Computed values

- Ba₂Br₂O₂Zn (C2/m): hybrid DFT (HSE06) bulk modulus B0 34 GPa
- Al₃As₂InSb₂ (Pm): hybrid DFT (HSE06) formation energy -0.39 eV per atom
- CaCO₃ (calcium carbonate) (R32): MS-PBEl V/N 13.1 Å³/atom; vs experiment: CaCO3 (R-3c): volume = 12.14 Å³/atom (diffraction)
- GaMo₆Si (Pm3̄): DFT (PBEsol) isotropic Poisson ratio (VRH) 0.276, longitudinal acoustic velocity (polycrystalline average) 6.772 km s⁻¹, isotropic aggregate VS 3.767 km s⁻¹, θD from the mean sound velocity 511.3 K
- Al₂Cs₂S₃Se (Pm): vdW-DF-cx (remark: doubtful) hole effective mass (harmonic mean over directions) 3.239 m0
- VS₂ (vanadium disulfide) (R3̄m), (0001) biaxial strain, ε = -0.8%: HSE06+D3(BJ) minimum optical phonon frequency ω_min at the Γ point (imaginary modes negative) 227.1 1/cm
- BaCl₆CsGa (P312): MS-B86bl formation energy -1.74 eV per atom
- rutile tin dioxide (P4₂/mnm), [001], [110] shear strain component = +1.5%: DFT (PBEsol) energy difference ΔE with respect to the unstrained lattice 0.771 meV per atom, shear component of the stress tensor 1.345 GPa
- CoInSb (F4̄3m): HISS computed bandgap energy 0.00 eV
- B₃CFe₈ (P422): DFT (LDA) (remark: doubtful: it includes the strain energy of another functional's geometry) formation energy -0.20 eV per atom
- KClF2 (R-3m): MS1 V/N 23.6 Å³/atom
- Sb₃Se₂ (R3̄m), (0001) biaxial strain, ε = -3.6%: hybrid DFT (HSE06) (remark: without LO-TO splitting) highest Γ-point phonon frequency 204 1/cm
- AlBi₂In (P4̄m2): revTPSS V/N 35.4 Å³/atom
- Ag₂GeS₄Si (Fmm2): hybrid DFT (HSE06) computed direct band gap 2.100 eV, hole effective mass (harmonic mean over directions) 0.672 m0
- K₂PtS₂ (Cmc2₁): DFT (PBEsol) εs 9.1
- Ba₃O₄Sr (Pm3̄m): SCAN (remark: doubtful: it includes the strain energy of another functional's geometry) mixing energy relative to BaO and SrO in the Fm3̄m structure 41.08 meV per atom